triclinic Cu2HPSe4 (P1, triclinic) by HSE => formation energy -0.2 eV per atom
orthorhombic HfGeO4 (Cmmm, orthorhombic), biaxial ε_∥ = -3.6%, (100) plane by LAK => median energy of the optical transitions 11.11 eV, energy relative to the unstrained cell 55.84 meV/atom, mean in-plane stress, positive in tension -23.60 GPa
tetragonal LiMgBN2 (I-4m2, tetragonal) by TASK => mean electron effective mass 0.51 electron masses
tetragonal Nb2CoIrNi8 (P-4m2, tetragonal) by r²SCAN => volume 12 Å³ per atom
YCr2AlO6 (R3), R3 order with 50% unlike pairs by HSE (remark: not the ground state) => largest spin moment on one atom 2.630 μB, energy relative to the R3 order with 100% unlike pairs -11.39 meV/atom
cubic BeHg3S4 (P-43m, cubic), at a pressure of 2 GPa by rSCAN => mean electron effective mass 0.12 electron masses
trigonal BaPtTeS6 (P312, trigonal) by GGA-PBEsol => volume 26 Å³ per atom
Pb6SiO8 (F-43m) by GGA-PBEsol => mean electron effective mass 0.44 electron masses
Na2LaSbSe4 (P2/m) by RPA@r2SCAN (remark: doubtful: it includes the strain energy of another functional's geometry) => formation energy -1.3 eV per atom
MgCu2-type PuAl2 by GGA-PBEsol (remark: not the ground state; doubtful: the average over energy may be far from the value at the Fermi level itself, and can even change the other way) => density of states within about 0.2 eV of the Fermi level 1.926 states/eV per atom
hexagonal ZrMoSi (P-62m, hexagonal) by GGA-PBEsol => density of states within about 0.2 eV of the Fermi level 1.066 states/eV per atom, shear modulus (Hill average) 91.19 GPa, Young's modulus (Hill average) 235.5 GPa, energy relative to the Pnma structure 82.78 meV/atom, Poisson's ratio (Hill average) 0.291, longitudinal speed of sound in a polycrystal 6.539 km/s
Cr3Si-type Nb3Si by LDA => volume 16 Å³ per atom [measured: Nb3Si (Pm-3m): volume = 18.79 Å³/atom (diffraction)]
Ti3Co4Pt (R-3m) by rMS-RPBEl => density of states within about 0.2 eV of the Fermi level 0.719 states/eV per atom
tetragonal TiNbSb (I4/mmm, tetragonal) by r²SCAN => volume 20 Å³ per atom
rock-salt InP (Fm-3m, cubic), at a pressure of 1 GPa by vdW-DF3-opt2 => bulk modulus 81 GPa [measured: InP (NaCl, Fm-3m): bulk modulus = 130 GPa (high-pressure phase, extrapolated to zero pressure, ADXD)]
cubic Cs2NaFeBr6 (Fm-3m, cubic) by PET-OMat-S (machine-learned potential) (remark: not the ground state) => volume 34 Å³ per atom
LaAlC (Cmcm) by GGA-PBEsol => formation energy -0.2 eV per atom
tetragonal PdCu2Al3 (P4/mmm, tetragonal), biaxial ε_∥ = +0.8%, (001) plane by MACE-MPA-0 (machine-learned potential) => energy relative to the unstrained cell 0.583 meV/atom, mean in-plane stress, positive in tension 0.875 GPa
rhombohedral Li2MgHgN2 (R3m, rhombohedral) by HSE => theoretical band gap 0.5 eV
orthorhombic ScHTeSe (Cmc2_1, orthorhombic) by HSE06+D3 => mean electron effective mass 0.60 electron masses
monoclinic Ca2NbN3 (C2/c, monoclinic), biaxial ε_∥ = -3%, (010) plane by HSE => theoretical band gap 3.1 eV
KNCO (R3m) by HSE => theoretical smallest direct gap 5.989 eV, hole mass (harmonic mean over directions) 2.693 m_e
triclinic C8H7ClO2Ru (P-1, triclinic), biaxial ε_∥ = +2%, (001) plane by r2SCAN+D3(BJ) => volume 12 Å³ per atom
Li4BiMn3O8 (R-3m) by PBE+U => largest spin moment on one atom 4.370 μB